Calculated properties

Task: estimate the DFT-r2SCAN result for Li6SrON2 (P-6m2).
Answer: atomic volume 10 Å^3/atom

Task: estimate the r²SCAN+rVV10 result for BiCdO2I (Cc).
Answer: formation enthalpy -1.2 eV atom⁻¹

Task: estimate the DFT-r2SCAN result for MgRhPdSb (F-43m) (non-spin-polarized).
Answer: calculated energy gap 0.0 eV

Q: What does r²SCAN+U+rVV10 give for Mn4NBr5 (P1)?
A: The atomic volume is 25 Å^3/atom.

Q: What does the RPA on formation and cohesion (on PBEsol's orbitals) give for Li4CrN3 (Cmce)?
A: The cohesive energy in the random-phase approximation is 3.68 eV atom⁻¹ and the RPA energy of formation ΔE_f is -0.68 eV atom⁻¹.

Task: estimate the DFT-PBEsol result for TiNiP (Pnma).
Answer: atomic volume 12 Å^3/atom

Q: What does DFT-HSE06 give for K2LiRhBr6 (P-3m1)?
A: The calculated energy gap is 2.8 eV.

Q: What does DFT-r2SCAN give for Tl3(CO3)F (P63/m)?
A: The total magnetic moment per atom is 0.0 μB/atom.

Task: estimate the DFT-PBE result for LaNiAs (I41md) (non-spin-polarized).
Answer: mass per unit volume 7.27 g/cm^3, cohesive energy 5.05 eV atom⁻¹ and density of states at the Fermi level 0.60 per eV per atom

Q: What does r²SCAN+rVV10 give for U2O2Cl5 (Cmmm)?
A: The mass per unit volume is 4.75 g/cm^3, the energy above the convex hull of competing phases is 18 meV per atom and the cohesive energy is 5.28 eV atom⁻¹.

Q: What does DFT-r2SCAN give for vanadium(III) fluoride (P21/c)?
A: The formation enthalpy is -3.2 eV atom⁻¹.
In experiments on VF3 (R-3c), the formation enthalpy is -319 kcal/mol (298 K).

Q: What does DFT-HSE06 give for Na3SbTe4 (I-43m)?
A: The calculated E_g^dir is 0.41 eV.

Task: estimate the r²SCAN+U result for Ba2TiVO6 (I4mm).
Answer: atomic volume 13 Å^3/atom

Task: estimate the DFT-r2SCAN result for Cu3Au-type Ni3In.
Answer: total magnetic moment per atom 0.2 μB/atom

Q: What does DFT-r2SCAN give for Ca2Pd3B (R-3m)?
A: The mass per unit volume is 6.85 g/cm^3, the energy above the convex hull of competing phases is 237 meV per atom, the cohesive energy is 4.20 eV atom⁻¹ and the density of states at the Fermi level is 0.37 per eV per atom.

Q: What does DFT-PBE give for V2Ga5 (P4/mbm)?
A: The atomic volume is 15 Å^3/atom.
Experiment gives it a volume of 15.47 Å³/atom (diffraction).

Q: What does derived from a Pourbaix diagram (r²SCAN, with tabulated energies of ions and oxides) give for Chevrel-phase HgMo6S8?
A: The highest energy above the Pourbaix hull per Mo atom at pH 0 for potentials from −0.2 to 0.2 V is 0.61 eV.

Q: What does DFT-r2SCAN give for VAu3 (Pm-3m)?
A: The largest atomic magnetic moment is 2.72 μB, the μ_0M_s is 0.00 T, the magnitude of the spin polarization at the Fermi level is 0.0 % and the FM stabilisation energy against the most favourable competing order is -38 meV per magnetic atom.

Task: estimate the DFT-PBE result for Mg5Be2B13 (R-3m).
Answer: mass per unit volume 2.59 g/cm^3, energy above the convex hull of competing phases 113 meV per atom, cohesive energy 4.82 eV atom⁻¹ and density of states at the Fermi level 0.16 per eV per atom

Q: What does DFT-r2SCAN give for ThSi2 (P6/mmm)?
A: The mass per unit volume is 7.81 g/cm^3, the cohesive energy is 5.72 eV atom⁻¹ and the density of states at the Fermi level is 0.43 per eV per atom.
When ThSi2 (P6/mmm) is measured, the density is 7.828 g/cm³ (hexagonal, X-ray).

Task: estimate the DFT-HSE06 result for Ag2SnTe2 (P2/c).
Answer: calculated E_g^dir 0.67 eV

Q: What does DFT-PBE give for Rb2Se (P42/mnm)?
A: The atomic volume is 54 Å^3/atom.
In the lab, Rb2Se (Fm-3m) shows a volume of 42.97 Å³/atom (diffraction).

Task: estimate the r²SCAN+rVV10 result for Rb3LiPb2O6 (C2/m).
Answer: calculated energy gap 2.0 eV

Task: estimate the r²SCAN+rVV10 result for Ac2BiSb (R-3m).
Answer: atomic volume 40 Å^3/atom